Computed values

Within PET-OMat-S+D3(BJ) (machine-learned potential), Ag4Zn2Si2Se3S5 [P1] is found to have a shear modulus (Hill average) of 17.92 GPa, a Young's modulus (Hill average) of 49.07 GPa, a highest zone-centre vibration of the computed cell of 510.7 cm⁻¹, an energy of mixing from Ag2ZnSiS4 and Ag2ZnSiSe4 in the Pmn21 structure of -0.165 meV/atom, a Poisson's ratio (Hill average) of 0.369 and a longitudinal speed of sound in a polycrystal of 4.212 km/s.

Within SOGGA, Ca1 Ga3 Li1 Ru1 [R3m] is found to have a density of states within about 0.4 eV of the Fermi level of 0.506 states/eV per atom and an energy of mixing from Ca2RuGa3 and Li2RuGa3 in the R-3m structure of -1.466 meV/atom.

CaIn2O4 (calcium indate) [Cmcm] was studied in HSE06, where its theoretical smallest direct gap equals 3.360 eV. Experiment gives CaIn2O4 (Pnma) a band gap of 3.2 eV (powder, approximate, RuO2-loaded photocatalyst).

Within LDA, ordered In0.6Ga0.4As [Imm2] (remark: doubtful: it includes the strain energy of another functional's geometry) is found to have a formation energy of -0.24 eV per atom.

Within LDA, Cu2 Fe1 Ga1 Te4 [I-4] is found to have a density of states within about 0.2 eV of the Fermi level of 0.683 states/eV per atom, a spin polarisation near the Fermi level of -21.96 % and a largest spin moment on one atom of 2.676 μB.

Within r2SCAN, C3 N1 Sc1 Sn3 [Pm] is found to have a volume of 15.8 Å³ per atom.

Ga2Te5 (digallium pentatelluride) [C2/m] was studied in r2SCAN+D3(BJ), where its mean electron effective mass equals 0.42 electron masses.

Within PET-MAD-S 1.6 (machine-learned potential), Al5P2Sb3 [Imm2] is found to have a formation energy of -0.39 eV per atom.

Within r2SCAN, Ag1 In3 Rh2 [P4/mmm] is found to have a resistivity at 300 K of 16.1 μΩ cm.

Al1 Co1 Ti2 [F-43m] was studied in HSE06 (remark: doubtful), where its largest spin moment on one atom equals 1.512 μB.

Within LAK, Cu2 Ni1 O4 Si1 [P2/m] (uniaxial [001] strain of +1.6%) is found to have a largest spin moment on one atom of 1.648 μB.

Within HSE06, S1 Se2 Te3 Zn6 [P1] is found to have a theoretical band gap of 2.06 eV.

Within PBEsol, Al1 Zn2 [Cmmm] (remark: without LO-TO splitting) is found to have a highest zone-center phonon frequency of 262 cm⁻¹.

Within PBEsol, MgZnIn4O8 [R3m] is found to have a theoretical smallest direct gap of 1.248 eV.

CdIn2SiO6 [R-3] was studied in r2SCAN, where its hole mass (harmonic mean over directions) equals 1.598 m_e, its shear modulus (Hill average) equals 76.92 GPa, its Young's modulus (Hill average) equals 200.1 GPa, its elastic constant C11 equals 330.0 GPa and its elastic constant C12 equals 149.8 GPa.

Ag1 Al4 Pt2 Rh1 [P4mm] was studied in PET-OMat-S (machine-learned potential) (remark: without LO-TO splitting), where its highest zone-center phonon frequency equals 349 cm⁻¹.

Within PBEsol, Au1 Hf3 [Pm-3n] (remark: without LO-TO splitting) is found to have a highest zone-center phonon frequency of 212 cm⁻¹.

Within r2SCAN, Ag2 F6 K1 Rh1 [R-3] is found to have a static dielectric constant of 6.3.

Cu1 Ga1 Ti1 Zn1 [Pmmm] (lattice fixed to that of TiAuZnGa) was studied in r2SCAN, where its density of states within about 0.2 eV of the Fermi level equals 0.720 states/eV per atom, its mean Fermi velocity equals 3.723 10⁵ m/s, its Drude plasma energy (mean over directions) equals 4.609 eV and its resistivity times mean free path, ρλ (mean over directions) equals 10.35 10⁻¹⁶ Ω m².

As1 Ca4 Sn1 [P4/mmm] was studied in LDA, where its formation energy equals -0.83 eV per atom.

Within HSE06, B4 Co4 Nb1 Ta1 [Cmmm] is found to have a volume of 9.4 Å³ per atom.

Within HSE06, PbGeTe4 [I422] is found to have a volume of 30.7 Å³ per atom.

Al2 B2 Ga1 In1 Sb6 [Cm] was studied in PBEsol, where its volume equals 26.0 Å³ per atom.

Within GAM, Cu1 Ta1 Ti1 [P4/nmm] (pressurized to 9 GPa) is found to have a volume of 15.1 Å³ per atom.

ZnCN2 (zinc cyanamide) [R-3m] (-0.8% (11-20) biaxial strain) was studied in vdW-DF-cx, where its volume equals 10.6 Å³ per atom. In the lab, unstrained ZnCN2 (I-42d) shows a volume of 13.16 Å³/atom (293 K, diffraction).

SrAl2O4 (strontium aluminate) [C2] (+1.5% (010) biaxial strain) was studied in PBEsol, where its energy relative to the unstrained cell equals 2.558 meV/atom and its mean in-plane stress, positive in tension equals 1.970 GPa.

Within r2SCAN, Cd1 Na2 O4 Sn1 [I-4] is found to have a density of 4.444 g/cm³, a mean distance to the nearest neighbour of 2.078 Å, a lattice constant a of 5.194 Å, a lattice constant c of 9.448 Å and a mean distance from the O site to its 4 nearest neighbours of 2.191 Å.

ordered Si0.5Ge0.5 [Amm2] was studied in PET-MAD-S 1.6 (machine-learned potential) (remark: without LO-TO splitting), where its highest zone-center phonon frequency equals 474 cm⁻¹. Experiment gives Si0.5Ge0.5 (diamond-type random alloy, Fd-3m) a highest zone-centre phonon of 490 cm⁻¹ (film, 300 K, Raman scattering).

CsRbKP [F-43m] was studied in PBEsol, where its elastic constant C44 equals 9.40 GPa, its Poisson's ratio (Hill average) equals 0.303, its longitudinal speed of sound in a polycrystal equals 2.743 km/s, its transverse speed of sound in a polycrystal equals 1.459 km/s and its elastic Debye temperature equals 149.5 K.

Al1 Cd1 La2 [P4/mmm] was studied in PET-OMat-S (machine-learned potential), where its formation energy equals -0.36 eV per atom.

Within PET-OMat-S+D3(BJ) (machine-learned potential), Hf1 S6 Ti1 Zr1 [P3m1] (uniaxial [11-20] strain of -0.75%) is found to have a lowest optical phonon at the zone centre (negative if imaginary) of -42.13 cm⁻¹.

Ag1 Al3 P2 Se2 [P-4m2] was studied in vdW-DF3-opt1 (remark: doubtful), where its hole mass (harmonic mean over directions) equals 0.469 m_e.